Computed values

formula & space group & system & method & B0 [GPa] & measured \\
\hline
sillenite TiBi₁₂O₂₀ & - & - & DFT (LDA) & 69 & - \\
half-Heusler TiCoSb & F-43m & - & LAK & 145 & - \\
hcp hafnium metal & P6₃/mmc & - & BLYP & 102 & bulk modulus = 108.85 GPa (298 K) \\
rock-salt caesium hydride & - & - & optB88-vdW & 11 & bulk modulus = 8 GPa (NaCl structure) \\
FeAl & Pm-3m & - & r2SCAN+D4, Reuss's bound, as under hydrostatic pressure & 104 & bulk modulus = 150 GPa (B2) \\
orthorhombic barium ruthenium oxide Ba₄Ru₃O₁₀ & Cmce & - & DFT-PBEsol & 112 & bulk modulus = 113.3 GPa (X-ray diffraction to 5.4 GPa) \\
huanzalaite (magnesium tungsten oxide) & - & - & r2SCAN+D3 & 154 & bulk modulus = 160 GPa (wolframite, powder, high-pressure x-ray diffraction) \\
Ti2AlN & P63/mmc & on the r2SCAN structure & RPA & 160 & bulk modulus = 169 GPa (MAX phase) \\
zinc-blende mercuric selenide & - & - & LAK & 43 & bulk modulus = 48.3 GPa \\
tetragonal TbPO₄ (terbium orthophosphate) & I4₁/amd & - & revPBE, under hydrostatic pressure & 115 & - \\
orthorhombic BaV₂O₆·H₂O & P2₁2₁2₁ & - & revPBE+D3 & 34 & - \\
NaCl-type strontium monotelluride & - & - & r2SCAN0 & 36 & bulk modulus = 40 GPa \\